DFT results

LDA+SOC run on cubic Rb₂NiF₆ (space group Fm-3m, #225) finished: theoretical direct gap Eg,dir = 1.637 eV
B3LYP run on monoclinic Sn₃S₄Se₂ (space group C2/m, #12) finished: theoretical direct gap Eg,dir = 2.164 eV
HSE06 hybrid DFT run on monoclinic AlVO₄ (space group P2/c, #13) finished: theoretical direct gap Eg,dir = 2.960 eV
HSE06 hybrid DFT run on monoclinic CaPb₂TeO₆ (space group C2/m, #12) finished: theoretical direct gap Eg,dir = 3.795 eV
HSEsol run on monoclinic NaHSe (space group C2, #5), constrained to the NaHS lattice finished: theoretical direct gap Eg,dir = 3.624 eV
HSE06 hybrid DFT run on cotunnite-type MgH₂ finished: theoretical direct gap Eg,dir = 4.380 eV
DFT (PBEsol) run on tetragonal ordered Ba₀.₅Ca₀.₅InAlTe₄ (space group P422, #89), (001) in-plane biaxial strain of -2% finished: theoretical direct gap Eg,dir = 0.812 eV
WC run on rhombohedral GeC (space group R-3m, #166), +3% equibiaxial strain in (10-10), other strain components zero finished: theoretical direct gap Eg,dir = 1.315 eV
TPSSh run on tetragonal PbTiO₃ (space group P4mm, #99), +2% equibiaxial strain in (110), other strain components zero finished: theoretical direct gap Eg,dir = 3.694 eV
DFT-LDA run on monoclinic Na₂TlInBr₄ (space group P2/m, #10), under uniaxial strain of +1.5% in the [100] direction finished: theoretical direct gap Eg,dir = 2.315 eV
r²SCAN+SOC run on Rb2SeBr4 (space group I4/mmm) finished: theoretical direct gap Eg,dir = 2.126 eV
HSE06 hybrid DFT run on β-NaFeO2-type MgSiN₂, (100) in-plane biaxial strain of +1.5% finished: theoretical direct gap Eg,dir = 5.780 eV; vs experiment: MgSiN2 (Pna21): smallest direct gap = 6.35 eV (film, optical transmittance)
HSE06 hybrid DFT run on monoclinic NaNb₃O₈ (space group C2/c, #15) finished: theoretical direct gap Eg,dir = 4.539 eV
HSE06 hybrid DFT run on tetragonal ordered Mg₀.₄Cd₀.₄Zn₀.₂S (space group I-4m2, #119) finished: theoretical direct gap Eg,dir = 3.023 eV
HSEsol run on orthorhombic ZrSnGe₂O₈ (space group Imm2, #44) finished: theoretical direct gap Eg,dir = 3.383 eV
evGW0@r²SCAN run on trigonal ordered TlGaS₁.₅Te₀.₅ (space group P3m1, #156), under 1.5 GPa pressure finished: theoretical direct gap Eg,dir = 0.699 eV
HSE12 run on monoclinic KSnH (space group P2₁/m, #11) finished: theoretical direct gap Eg,dir = 1.041 eV
r²SCAN+D3(BJ)-ATM run on CsCa2TaO5 (space group Immm) finished: theoretical direct gap Eg,dir = 3.840 eV
DD-PBE0 run on cubic Mg₂HfO₄ (space group Fd-3m, #227), under 4 GPa pressure finished: theoretical direct gap Eg,dir = 7.475 eV
HSE06 hybrid DFT run on tetragonal BaSrCa₂P₂O (space group I4mm, #107) finished: theoretical direct gap Eg,dir = 1.488 eV
vdW-DF-cx run on tetragonal Ba₂Sr₂As₂O (space group I4/mmm, #139), constrained to the Ba₂Ca₂As₂O lattice finished: theoretical direct gap Eg,dir = 0.363 eV
SCAN+rVV10 run on RbK4AuP2 (space group R-3m) finished: theoretical direct gap Eg,dir = 1.607 eV
WC run on cubic Cs₂NaSbBr₆ (space group Fm-3m, #225) finished: theoretical direct gap Eg,dir = 2.627 eV
HSE06 hybrid DFT run on tetragonal AgAcPH (space group P4/nmm, #129) finished: theoretical direct gap Eg,dir = 0.606 eV
HSE12 run on Ti3Sn2S5Se5 (space group P3m1), at 2 GPa (remark: doubtful) finished: theoretical direct gap Eg,dir = 0.651 eV
HSE06@PBE run on rhombohedral KNO₃ (space group R3m, #160), (10-10) in-plane biaxial strain of +0.5% finished: theoretical direct gap Eg,dir = 5.160 eV
HSE06 hybrid DFT run on tetragonal AgTlTe (space group P4/nmm, #129) finished: theoretical direct gap Eg,dir = 1.594 eV
HSE06 hybrid DFT run on monoclinic YO₂ (space group C2/m, #12), constrained to the LuO₂ lattice finished: theoretical direct gap Eg,dir = 6.054 eV
SOGGA11-X run on α-AgAlO₂, under uniaxial strain of -0.75% in the [1-100] direction finished: theoretical direct gap Eg,dir = 6.281 eV
r²SCANh run on trigonal Cs₂PdF₆ (space group P-3m1, #164), under 20 GPa pressure finished: theoretical direct gap Eg,dir = 3.936 eV
optB88-vdW+SOC run on hexagonal CaMoN₂ (space group P6₃/mmc, #194) (remark: doubtful: the gap is so narrow that the bands may be crossed or inverted) finished: theoretical direct gap Eg,dir = 0.943 eV
GW (G₀W₀@HSE06) run on ferroelectric LiNbO3 (space group R3c), +1% biaxial strain in the (11-20) plane finished: theoretical direct gap Eg,dir = 5.673 eV; vs experiment: unstrained LiNbO3 (R3c): smallest direct gap = 4.12 eV (optical absorption)